{"compound": "ThFe2", "space_group": "Fd-3m", "system": "at 3 GPa", "method": "r2SCAN+rVV10", "average volume per atom [Å3/atom]": 16.7, "experiment": "ThFe2 (I4/mmm) at ambient pressure: volume = 26.69 Å³/atom (diffraction)"}
{"compound": "Ge1 In2 O6 Zn1", "space_group": "P-6m2, no. 187", "method": "r²SCAN", "average volume per atom [Å3/atom]": 11.9}
{"compound": "lithium aluminate", "space_group": "R-3m, no. 166", "method": "GGA-PBE", "density [g cm⁻³]": 2.738, "mean NN distance [angstrom]": 1.808, "unit cell dimension a [angstrom]": 2.896, "cell parameter along the c axis [angstrom]": 16.52, "mean bond length between the Li site and its 2 nearest neighbours [angstrom]": 1.764, "experiment": "LiAlO2 (γ, P41212): density = 2.55 g/cm³"}
{"compound": "Ag1 Al1", "space_group": "P63/mmc, no. 194", "system": "keeping the CoAl lattice", "method": "GGA-PBE", "electronic density of states near the Fermi level (within about 0.2 eV) [states/eV per atom]": 0.265}
{"compound": "Al2 Ca1 O6 Zr1", "space_group": "P4/mmm, no. 123", "system": "keeping the PbAl2ZrO6 lattice", "method": "GGA-PBEsol", "calculated Eg (direct) [eV]": 2.375}
{"compound": "Ru2CoPtSi8", "space_group": "R-3m", "method": "GGA-PBEsol", "formation enthalpy [eV atom⁻¹]": -0.42}
{"compound": "S1 Sb1 Sc1 Te2", "space_group": "R3m, no. 160", "system": "keeping the InSbSTe2 lattice", "method": "PET-OMat-S+D3(BJ) (machine-learned potential)", "second-order elastic constant C44 [GPa]": 22.90, "νH": 0.264}
{"compound": "Cr1 Mo1 O6", "space_group": "Amm2, no. 38", "system": "biaxially strained by +1.5% in the (001) plane, cell otherwise fixed", "method": "HSE06", "calculated Eg (direct) [eV]": 3.369}
{"compound": "MoSTe", "system": "sheet", "method": "GGA-PBE", "remark": "doubtful", "electron affinity [eV]": 5.19}
{"compound": "CuSe", "space_group": "P63mc", "method": "rev-vdW-DF2", "electronic density of states near the Fermi level (within about 0.2 eV) [states/eV per atom]": 0.761, "mean Fermi velocity ⟨vF⟩ [10⁵ m/s]": 4.738, "ΔE relative to P63/mmc [meV atom⁻¹]": 13.70}
{"compound": "Al2NP", "space_group": "P3m1", "method": "GGA-PBEsol", "incompressibility [GPa]": 117}
{"compound": "C2 Ge2 Si3 Zr1", "space_group": "P3m1, no. 156", "system": "at a pressure of 4 GPa", "method": "r2SCAN+rVV10", "electronic density of states near the Fermi level (within about 0.2 eV) [states/eV per atom]": 0.266}